Crystal & Symmetry & Case & Theory & Remark & Result & experiment \\
\hline
Ga8Se5S3 & P3m1 & neutral Se vacancy (site 5 of 5), 48-atom cell, from the pure elements & r2SCAN+D3(BJ)-ATM & - & defect formation enthalpy ΔHf 3.01 eV & - \\
TiSi & - & (010) surface slab, thickness t ≈ 12 Å & PW91 & - & mean density of states in a window of roughly ±0.2 eV centred on EF 0.689 states/eV per atom & - \\
CoWP (001) & Pnma & t_film = 13.5 Å & r2SCAN+rVV10 & - & workfunction 4.45 eV & - \\
W2S2SeTe & P3m1 & neutral selenium-on-tellurium antisite defect (SeTe), cell size N_atoms = 24 & rev-vdW-DF2 & - & calculated widest band gap in the vicinity of the Fermi level 0.572 eV; calculated E_gap (HOMO-LUMO) 0.572 eV & - \\
LaLuO3 & P3m1 & - & PBE+D3 & - & formation energy from the elements -3.41 eV atom⁻¹ & - \\
L10 CuNi & P4/mmm & - & PBE & doubtful & net spin moment 0.08 Bohr magnetons per atom & - \\
ε-TaN & P-62m & - & SevenNet-0 (machine-learned potential) & - & mean atomic volume 11.5 Å³/atom & volume = 11.34 Å³/atom (diffraction) \\
ordered MoS0.25Se1.75 & Pm & neutral hydrogen at an interstitial site (H_i), 24-atom supercell, referenced to the pure elements & r2SCAN+D3(BJ) & - & defect formation enthalpy ΔHf 1.23 eV & - \\